crystal	space group	case	functional	mean atomic volume [Å³ per atom]	lab value
MnP-type PdSi	Pnma	-	PBEsol	14.5	volume 14.51 Å³/atom (diffraction)
Sc2CoSiP4	P-6m2	-	PBEsol	19.5	-
Hf2 La1 Na1 Te6	Amm2, no. 38	-	MACE-MPA-0 (machine-learned potential)	36.0	-
In1 K1 Pd1	F-43m, no. 216	under 1.5 GPa pressure	MS2	26.5	-
4H-GaSe	-	-	PBE+D3(BJ)	24.5	volume 24.41 Å³/atom (diffraction)
C1 Zn2	Fm-3m, no. 225	-	PET-MAD-S 1.6 (machine-learned potential)	11.3	-
ZrNbC2	P4/mmm	-	revTPSS	12.0	-
Al1 O4 Ta1	Cmc21, no. 36	+0.75% biaxial strain parallel to (001)	PBEsol	11.9	unstrained Al1 O4 Ta1 (C2/m): volume 11.73 Å³/atom (diffraction)
Cs1 F6 In1 Pb2	R3, no. 146	-	LAK	20.9	-
Ca1 Fe4 O8 Zn1	R3m, no. 160	-	rigid-ion Morse (force field)	10.9	-
ordered Cs0.75Rb0.25Cl0.25I0.75	R-3m, no. 166	-2% biaxial strain parallel to (10-10)	PBEsol	41.3	-
ordered In0.875Al0.125P0.75Sb0.25	Pm, no. 6	-	PBEsol	26.8	-
B1 RbH	-	-0.75% biaxial strain parallel to (001)	PET-MAD-S 1.6 (machine-learned potential)	26.3	unstrained RbH (Fm-3m): volume 27.50 Å³/atom (diffraction)
H2 K1 N1	I-4, no. 82	under 2 GPa pressure	PET-OMat-S (machine-learned potential)	16.5	H2 K1 N1 (P21/m) at ambient pressure: volume 13.86 Å³/atom (diffraction)
Ta3Nb3Ge2	R32	-1.5% uniaxial strain along [0001]	PBEsol	16.6	-
B1 Ga7 N8	Pm, no. 6	-	r2SCAN	10.6	-